Simulation summary

crystal & space group & method & calculated band-gap energy [eV] & experiment \\
\hline
Si39P2Se40S39 & P1 & HSE06 & 1.09 & - \\
Ra7Ti8O24 & Pm-3m & r²SCAN+rVV10 & 0.00 & - \\
BiAuO2 & C2/c & HSE06 & 2.29 & - \\
Sr5Cu12MnSi6Se24 & C2 & r²SCANh & 1.80 & - \\
La3InO6 & Cmc21 & r2SCAN & 3.29 & - \\
In8ZrRu(BO3)10 & P-1 & HSE06 & 1.97 & - \\
Cu2WO4 & C2/c & HSE06 & 2.27 & Cu2WO4 (P1): band gap = 1.97 eV (powder, diffuse reflectance) \\
Cd3In3As2PSe3 & P3m1 & r2SCAN & 0.50 & - \\
Y3Pd20Ge6 & Fm-3m & r2SCAN & 0.00 & - \\
PbCoMnF6 & R3 & HSE06 & 4.55 & - \\
Lu15W8TcO48 & P1 & r2SCAN & 0.34 & - \\
ZnAlPS & Cc & r2SCAN & 2.61 & - \\
RbTaW2Se6 & P63/mcm & HSE06 & 1.53 & - \\
K2CdO2 & Pbcn & HSE06 & 2.79 & - \\
In3AsSe3 & Pm & G0W0 with spin-orbit coupling & 1.30 & - \\
ZnSeCl & P-3m1 & HSE06 & 2.24 & - \\
K2SrNi4Ge4 & I4/mmm & HSE06 & 0.00 & - \\
AgCdSCl & P-4m2 & HSE06+D3 & 1.39 & - \\
zinc metavanadate & Cmce & DD-RSH-CAM with spin-orbit coupling & 5.60 & ZnV2O6 (C2/m): band gap = 2.09 eV (powder, diffuse reflectance) \\
lead(IV) oxide & I4/m & evGW0 & 1.61 & PbO2 (β, P42/mnm): optical gap = 1.7 eV \\
Cs3K8SbTe4 & I4/m & HSE06 & 1.30 & - \\
MgCd2ZnTe4 & I-4 & HSE06+D3 & 2.27 & - \\
KB4C2N3 & Amm2 & r2SCAN & 2.10 & - \\
Ba7SrPb6Ti2O24 & R32 & HSE06 & 1.92 & - \\
Pb15Zr16O45(TeO3) & P1 & HSE06 & 2.27 & - \\
SrAu2S2 & I41/amd & HSE06 & 2.42 & - \\
Be49C17N10 & Cm & r2SCAN & 1.46 & - \\
In3W2Te3Se4 & P-6 & HSE06 & 1.21 & - \\
Ba2CuRuO6 & P63/mmc & r2SCAN & 0.18 & - \\
Sr5Ir2O9 & P321 & r²SCANh & 1.19 & - \\
Rb32ThTi7O32 & P1 & r²SCANh & 3.62 & - \\
Sc9Co4Ga2Si & P4/mmm & r2SCAN & 0.00 & - \\